Ga3P2N (Cc), +3% uniaxial strain along [100], other dimensions held
functional: PET-MAD-S 1.6 (machine-learned potential)
E(ε) − E(0): 9.413 meV atom⁻¹
uniaxial normal stress (compression negative): 5.784 GPa

Chevrel-phase SnMo<sub>6</sub>S<sub>8</sub>
functional: MS2
remark: doubtful
D(E) averaged from about 0.4 eV below to about 0.4 eV above E<sub>F</sub>: 0.461 states/eV per atom

bcc wolfram
functional: DFT-PBEsol
bulk modulus K: 324 GPa
experiment: bulk modulus = 323.2 GPa (300 K)

V<sub>2</sub>STe<sub>2</sub> (P3m1)
functional: MACE-MPA-0 (machine-learned potential)
formation enthalpy: -0.36 eV per atom

hcp lutecium, uniaxially strained by -2.25% along [0001], zero transverse strain
functional: PET-OMAD-S (machine-learned potential)
E(ε) − E(0): 4.298 meV atom⁻¹
uniaxial normal stress (compression negative): -2.294 GPa

PdRh (P4/mmm), under uniaxial strain of -2.4% in the [110] direction
functional: MACE-MPA-0 (machine-learned potential)
lowest optical-branch frequency at the BZ center (negative for an imaginary mode): 129.2 cm^-1

Zr<sub>2</sub>LaRbO<sub>6</sub> (Amm2), +2.4% biaxial strain parallel to (001)
functional: HSE06@PBE
calculated bandgap energy: 5.05 eV

InGaAsSb (R3m), under uniaxial strain of +4.5% in the [0001] direction
functional: DFT (LDA)
E(ε) − E(0): 16.59 meV atom⁻¹
uniaxial normal stress (compression negative): 4.300 GPa

Al<sub>3</sub>Ag (C2/m), +0.8% biaxial strain parallel to (001)
functional: EAM (force field)
E(ε) − E(0): 0.844 meV atom⁻¹
avg. in-plane stress (+ = tension): 0.991 GPa

Ta<sub>2</sub>LuYO<sub>8</sub> (P2), (010) biaxial strain, ε<sub>∥</sub> = +2.4%, ε<sub>⊥</sub> = 0
functional: DFT-r2SCAN
average nearest-neighbor distance: 1.998 Å
min. Ta–1NN distance: 1.885 Å
first-shell Ta bond distance (max.): 2.225 Å

WC-type tantalum monoarsenide, +3% biaxial strain parallel to (0001)
functional: rSCAN
D(E) averaged from about 0.2 eV below to about 0.2 eV above E<sub>F</sub>: 0.162 states/eV per atom
average Fermi velocity: 3.891 10⁵ m/s
E(ε) − E(0): 24.48 meV atom⁻¹
avg. in-plane stress (+ = tension): 7.260 GPa

Sb2AsPO10 (C2), -0.75% uniaxial strain along [001]
functional: DFT-PBE
cell volume per atom: 13.4 Å³/atom

CdZn3O4 (Cm), on the lattice of MgZn3O4
functional: DFT-PBE
calculated bandgap energy: 0.41 eV
experiment: CdZn3O4 (alloy, P63mc): band gap = 2.46 eV (film, near-band-edge luminescence)

Na2Sb2TeSe3 (Pm), -3% biaxial strain in the (001) plane, other dimensions held
functional: mBJ
calculated bandgap energy: 1.30 eV

ordered Ga<sub>0.5</sub>Al<sub>0.5</sub>N (P3m1)
functional: DFT (LDA)
calculated lowest direct band-gap energy E<sub>dir</sub>: 2.976 eV

ordered Sn<sub>0.5</sub>Ge<sub>0.5</sub>Te, nanosheet
functional: revPBE
hole effective mass (harmonic mean over directions): 0.086 m₀